Simulation summary

rSCAN run on IrSnPb in P4/mmm, 2 + 2 superlattice finished: density of states within about 0.4 eV of the Fermi energy = 0.423 states/eV per atom
optB88-vdW run on ZrNiGe in Pnma (remark: doubtful: it includes the strain energy of another functional's geometry) finished: E_f = -0.78 eV per atom
DFT-r2SCAN run on AgCu in R-3m finished: cell volume per atom = 14.6 Å³/atom
HSEsol run on SiP, sheet, two layers, parallel, P over Si finished: calculated E_g = 1.57 eV
DFT-HSE06 run on ZrPtSi2 in Cmcm finished: density of states within about 0.4 eV of the Fermi energy = 0.186 states/eV per atom
DFT (LDA) run on Zr3Au2In in P4/mmm finished: density of states within about 0.4 eV of the Fermi energy = 0.912 states/eV per atom
DFT-PBEsol run on FeNi2 in P-3m1 finished: density of states within about 0.4 eV of the Fermi energy = 1.123 states/eV per atom, spin polarization near the Fermi level = -39.14 %, maximum site-projected spin moment = 2.436 Bohr magnetons
DFT-r2SCAN run on Tl2Ag2SeS in P4mm, 1 + 1 superlattice finished: onset of the high-absorption region (α ≥ 10/μm) = 1.329 eV, reflectance (589 nm) = 35.48 %, n(589 nm) = 3.659, k at 589 nm = 0.990, n(193 nm) = 1.619, k at 193 nm = 2.021
DFT-PBEsol run on Zr3Ta3AlIr in R3, 1 + 1 superlattice finished: density of states within about 0.4 eV of the Fermi energy = 0.709 states/eV per atom
DFT-r2SCAN run on hcp In in P63/mmc finished: cell volume per atom = 26.5 Å³/atom; vs expt.: In (I4/mmm): volume 26.14 Å³/atom (diffraction)
DFT-PBEsol run on K6OSeS in P-3m1, 2 + 2 superlattice finished: E_f = -1.06 eV per atom
DFT-r2SCAN run on TaAuCoCd in I-4m2 finished: density of states within about 0.4 eV of the Fermi energy = 0.396 states/eV per atom, spin polarization near the Fermi level = -19.13 %, maximum site-projected spin moment = 1.553 Bohr magnetons
N12 run on CuIn2AsS2 in I-4m2 finished: reflectance (589 nm) = 28.44 %, n(589 nm) = 3.142, k at 589 nm = 0.638, n(193 nm) = 1.413, k at 193 nm = 2.197
MS2 run on HfTiGe2O8 in P2/c, 2 + 2 superlattice (remark: doubtful) finished: conduction-band effective mass = 3.11 m_0
DFT-HSE06 run on MgCdCo2Ni2In2 in P-4m2, 1 + 1 superlattice finished: calculated E_g = 0.00 eV
DFT-r2SCAN run on A15 Cr3Rh finished: density of states within about 0.4 eV of the Fermi energy = 1.396 states/eV per atom